{"compound": "GaBaBO4", "space_group": "Pnma", "method": "MACE-MPA-0 (machine-learned potential)", "formation energy [eV/atom]": -2.6}
{"compound": "Ag2B2S3Se", "space_group": "P1", "system": "ordering with P1 symmetry, 42% of pairs unlike", "method": "DFT (r2SCAN)", "formation energy [eV/atom]": -0.3}
{"compound": "BaNaOH", "space_group": "P4/nmm", "method": "hybrid DFT (HSE06)", "remark": "doubtful: it includes the strain energy of another functional's geometry", "formation energy [eV/atom]": -1.4}
{"compound": "Ta2Ag9Ni", "space_group": "I4/mmm", "system": "I4/mmm order with 67% unlike pairs", "method": "DFT-PBEsol", "formation energy [eV/atom]": 0.5}
{"compound": "Al4Ag5", "space_group": "P-1", "method": "SCAN+rVV10", "remark": "doubtful: it includes the strain energy of another functional's geometry", "formation energy [eV/atom]": -0.1}
{"compound": "NaBe4Bi3", "space_group": "R-3m", "method": "DFT-PBEsol", "formation energy [eV/atom]": 0.3}
{"compound": "AsS", "space_group": "P63mc", "measured": "AsS (β, realgar): formation enthalpy = -31 kJ/mol (298.15 K)", "method": "PBEsol+D3", "remark": "doubtful: it includes the strain energy of another functional's geometry", "formation energy [eV/atom]": 0.3}
{"compound": "MoAlZrN3", "space_group": "I4mm", "method": "DFT-PBEsol", "formation energy [eV/atom]": -1.2}
{"compound": "PdSc5Ge4", "space_group": "P4/mmm", "method": "PET-OMAD-S (machine-learned potential)", "formation energy [eV/atom]": -0.7}
{"compound": "orpiment (As2S3)", "space_group": "P21/c", "measured": "formation enthalpy = -92 kJ/mol (with the value derived for the crystal, at 298 K, by fluorine combustion calorimetry)", "method": "PET-MAD-S 1.6+D3(BJ) (machine-learned potential)", "formation energy [eV/atom]": -0.2}
{"compound": "GaAl2Fe9", "space_group": "C2/c", "method": "DFT-PBEsol", "formation energy [eV/atom]": -0.2}
{"compound": "Cu2NbMg", "space_group": "Fm-3m", "method": "hybrid DFT (HSE06)", "formation energy [eV/atom]": 0.1}
{"compound": "GeSe", "space_group": "F-43m", "measured": "GeSe (Pnma): formation enthalpy = -50.3 kJ/mol (298.15 K)", "method": "rev-vdW-DF2", "formation energy [eV/atom]": 0.1}
{"compound": "Co4Ru5Nb3", "space_group": "Pmmm", "method": "MS1", "formation energy [eV/atom]": -0.2}
{"compound": "Cd5BeSe4Te2", "space_group": "P3m1", "method": "PET-OMat-S+D3(BJ) (machine-learned potential)", "formation energy [eV/atom]": -0.4}
{"compound": "Mg2GaAl2", "space_group": "P2/m", "method": "DFT (LDA)", "formation energy [eV/atom]": 0.0}